Calculated properties

| Formula | Space group | System | experiment | Theory | Remark | Volume [Å³/atom] |
|---|---|---|---|---|---|---|
| VNO2F6 | Cmmm | at 3 GPa | - | HSE06+D3(BJ) | - | 11.4 |
| HgP2 | Pna21 | +0.75% uniaxial strain along [001] | - | r2SCAN | - | 23.1 |
| MnZn3Te4 | P-42m | +1.6% biaxial strain in the (110) plane | - | r2SCAN | - | 29.9 |
| Hg3BeS2Se2 | Fmm2, No. 42 | under biaxial strain of -1% in the (001) plane | - | r2SCANh | - | 23.7 |
| SrRuIrAs2 | I-4m2 | - | - | HSE06 | - | 19.9 |
| VNbSc2O7 | Cm, No. 8 | - | - | HSE06 | - | 13.5 |
| BSi2P | I-42d, No. 122 | under uniaxial strain of -1.2% in the [100] direction | - | PBEsol | - | 15.0 |
| GaLa2Te | P4/mmm, No. 123 | - | - | TM | - | 31.7 |
| In2RbCsCl6 | Cm, No. 8 | - | - | PBEsol | - | 36.4 |
| ordered Ge0.25Si0.75 | Cmcm, No. 63 | under biaxial strain of -0.75% in the (001) plane | - | PET-MAD-S 1.6 (machine-learned potential) | - | 20.5 |
| rutile MoO2 | - | - | volume 11.02 Å³/atom (diffraction) | TM | - | 11.5 |
| InSb | Cmcm, No. 63 | under biaxial strain of +2.4% in the (010) plane | unstrained InSb (F-43m): volume 33.98 Å³/atom (diffraction) | PBEsol | doubtful: it relaxed to a cell whose proportions differ from the given one's by over 8% | 28.0 |
| ScNb2Mo | Immm | - | - | r2SCAN | - | 18.4 |
| Sn4PtPd | P4/mmm, No. 123 | - | - | HSE06 | - | 22.5 |
| KRbCs2S2 | P-4m2, No. 115 | - | - | PBEsol | - | 39.6 |
| Zn4MgSSe4 | I-4m2, No. 119 | under uniaxial strain of +1% in the [001] direction | - | HSE06 | - | 23.2 |
| InCuAgSc | F-43m, No. 216 | - | - | SCAN | - | 17.4 |
| BiLaNa2S4 | P2/m, No. 10 | - | - | r2SCAN | - | 24.7 |
| ZnRuBa2O6 | Fm-3m, No. 225 | under uniaxial strain of +1% in the [111] direction | - | PBEsol | not the ground state | 12.9 |
| WTi2 | I4/mmm, No. 139 | under biaxial strain of +1.5% in the (001) plane | - | EAM (force field) | - | 17.1 |
| Al3GaYN5 | Imm2, No. 44 | under biaxial strain of +0.5% in the (100) plane | - | r2SCAN | - | 12.0 |
| AlV3Nb2 | R-3m, No. 166 | under biaxial strain of -2.4% in the (11-20) plane | - | HSE06 | - | 14.7 |
| MgBr2 | R-3m, No. 166 | - | - | r2SCAN+D3(BJ) | - | 26.4 |
| PtWZr6 | I4/mmm, No. 139 | under uniaxial strain of -1.6% in the [110] direction | - | PBEsol | - | 19.9 |